[BLYP] TiMg7 (P-6m2, No. 187): near-Fermi-level density of states (DOS, window half-width ≈ 0.4 eV) = 0.708 states/eV per atom, spin polarisation of the electronic states near the Fermi level = 11.87 %, largest local magnetic moment (spin contribution) = 1.324 μB
[DFT-PBEsol] ordered MgS0.8Te0.2 (R-3m, No. 166), neutral Cu in an interstitial position (Cu(i)), 30 atoms per supercell: near-Fermi-level density of states (DOS, window half-width ≈ 0.4 eV) = 0.095 states/eV per atom
[DFT (LDA)] CoAl3 (P4/mmm), Zn substituting for Co, 1 in 8: near-Fermi-level density of states (DOS, window half-width ≈ 0.4 eV) = 0.481 states/eV per atom
[DFT-PBE] W3TaGeSi7 (Cm, No. 8): near-Fermi-level density of states (DOS, window half-width ≈ 0.4 eV) = 0.221 states/eV per atom
[DFT (LDA)] HfMoN2 (P-6m2): near-Fermi-level density of states (DOS, window half-width ≈ 0.4 eV) = 0.303 states/eV per atom
[DFT-r2SCAN] C15 ZrV2 (Fd-3m), Nb substituting for Zr, 1 in 8: near-Fermi-level density of states (DOS, window half-width ≈ 0.4 eV) = 1.849 states/eV per atom
[DFT-PBEsol] ScCuSi (P31m): near-Fermi-level density of states (DOS, window half-width ≈ 0.4 eV) = 0.250 states/eV per atom
[DFT-PBE] Ga3Nb2Hf3 (P63/mcm, No. 193), neutral Hf-on-Nb antisite defect (Hf(Nb)), 32 atoms per supercell: near-Fermi-level density of states (DOS, window half-width ≈ 0.4 eV) = 0.569 states/eV per atom
[PBE+D3(BJ)] MoTaS4 (P-6m2, No. 187) (remark: doubtful): near-Fermi-level density of states (DOS, window half-width ≈ 0.4 eV) = 0.332 states/eV per atom
[r2SCAN+rVV10] ordered Ta0.5Nb0.5SeTe (P-6m2, No. 187), In-on-Nb substitution (In(Nb)), with 25% indium: near-Fermi-level density of states (DOS, window half-width ≈ 0.4 eV) = 0.579 states/eV per atom
[DFT-PBEsol] ordered Zr0.2Ti0.8N (C2/m, No. 12), Sn-on-Ti substitution (Sn(Ti)) (site 2 of 2), 1-in-12 replacement: near-Fermi-level density of states (DOS, window half-width ≈ 0.4 eV) = 0.389 states/eV per atom
[LAK] γ-Zn11Ir2, Fe-on-Ir substitution (Fe(Ir)), 1-in-4 replacement: near-Fermi-level density of states (DOS, window half-width ≈ 0.4 eV) = 0.242 states/eV per atom, spin polarisation of the electronic states near the Fermi level = -17.76 %, total spin moment ms of the cell = 2.361 μB, largest local magnetic moment (spin contribution) = 2.606 μB
[DFT-PBE] RuCuAl4 (R-3m): near-Fermi-level density of states (DOS, window half-width ≈ 0.4 eV) = 0.405 states/eV per atom
[DFT-PBE] MoRu (P-6m2), Cu substituting for Ru, 1 in 18: near-Fermi-level density of states (DOS, window half-width ≈ 0.4 eV) = 0.902 states/eV per atom
[DFT-PBEsol] rutile VO2 (P42/mnm, No. 136), F-on-O substitution (F(O)), with 12.5% fluorine: near-Fermi-level density of states (DOS, window half-width ≈ 0.4 eV) = 0.482 states/eV per atom, spin polarisation of the electronic states near the Fermi level = 75.84 %, total spin moment ms of the cell = 4.999 μB, largest local magnetic moment (spin contribution) = 1.028 μB
[DFT-PBE] TiFe (Pm-3m, No. 221): near-Fermi-level density of states (DOS, window half-width ≈ 0.4 eV) = 0.403 states/eV per atom, Voigt–Reuss–Hill shear modulus = 97.82 GPa, polycrystalline Young's modulus (Hill) = 251.7 GPa, C11 = 386.8 GPa, C12 = 101.5 GPa, C44 = 75.68 GPa [measured: C11 310 GPa (B2 (CsCl type), ultrasonic resonance and velocity), C12 86 GPa (B2 (CsCl type), ultrasonic resonance and velocity), C44 74.9 GPa (B2 (CsCl type), ultrasonic resonance and velocity)]
[DFT (LDA)] NiAs-type TiAs (P63/mmc, No. 194), (11-20) surface, 3.6 Å thick film: near-Fermi-level density of states (DOS, window half-width ≈ 0.4 eV) = 0.698 states/eV per atom
[DFT (LDA)] Si2CGe (R3m): near-Fermi-level density of states (DOS, window half-width ≈ 0.4 eV) = 0.196 states/eV per atom
[optB88-vdW] WNbSi4 (Cmmm, No. 65), neutral Nb monovacancy (V(Nb)), 36 atoms per supercell: near-Fermi-level density of states (DOS, window half-width ≈ 0.4 eV) = 0.297 states/eV per atom
[DFT-r2SCAN] ordered Cd0.75Mg0.25Se (R-3m, No. 166), neutral Cd monovacancy (V(Cd)) (site 1 of 2), 32 atoms per supercell: near-Fermi-level density of states (DOS, window half-width ≈ 0.4 eV) = 0.479 states/eV per atom
[GFN1-xTB (tight binding)] CSi3 (Pm): near-Fermi-level density of states (DOS, window half-width ≈ 0.4 eV) = 0.188 states/eV per atom
[r2SCAN+SOC] LuOs3B2 (P6/mmm): near-Fermi-level density of states (DOS, window half-width ≈ 0.4 eV) = 0.543 states/eV per atom
[DFT-r2SCAN] ZrZn4P2As2 (P4/mmm, No. 123), Ge-on-As substitution (Ge(As)) (8-fold site), with 25% germanium: near-Fermi-level density of states (DOS, window half-width ≈ 0.4 eV) = 0.189 states/eV per atom
[DFT-PBE] MoW2N3 (P3m1, No. 156), neutral W monovacancy (V(W)) (site 1 of 4), 48 atoms per supercell: near-Fermi-level density of states (DOS, window half-width ≈ 0.4 eV) = 0.620 states/eV per atom
[DFT-r2SCAN] NbW3S2Se6 (P1) (remark: doubtful): near-Fermi-level density of states (DOS, window half-width ≈ 0.4 eV) = 0.257 states/eV per atom
[DFT (LDA)] InGa3Te4 (P3m1), Cd substituting for In, 1 in 4 (remark: doubtful): near-Fermi-level density of states (DOS, window half-width ≈ 0.4 eV) = 0.123 states/eV per atom
[DFT (LDA)] HfCo2Si2 (I4/mmm, No. 139): near-Fermi-level density of states (DOS, window half-width ≈ 0.4 eV) = 0.554 states/eV per atom
[rVV10] ordered TaMoS0.5Se3.5 (P3m1, No. 156), neutral Mo monovacancy (V(Mo)) (site 1 of 2), 36 atoms per supercell: near-Fermi-level density of states (DOS, window half-width ≈ 0.4 eV) = 0.622 states/eV per atom
[DFT (LDA)] B31 NiSi, -0.5% biaxial strain in the (001) plane: near-Fermi-level density of states (DOS, window half-width ≈ 0.4 eV) = 0.272 states/eV per atom
[r2SCAN+rVV10] HfSrSb2 (R-3m, No. 166), Se-on-Sb substitution (Se(Sb)), 1-in-14 replacement: near-Fermi-level density of states (DOS, window half-width ≈ 0.4 eV) = 0.226 states/eV per atom
[r2SCAN+SOC] Ag (Fm-3m), Au substituting for Ag, 1 in 27 (remark: doubtful): near-Fermi-level density of states (DOS, window half-width ≈ 0.4 eV) = 0.308 states/eV per atom
[DFT-r2SCAN] TiC (R-3m), neutral C interstitial, under +3% of biaxial strain in the (111) plane, 32-atom cell: near-Fermi-level density of states (DOS, window half-width ≈ 0.4 eV) = 0.179 states/eV per atom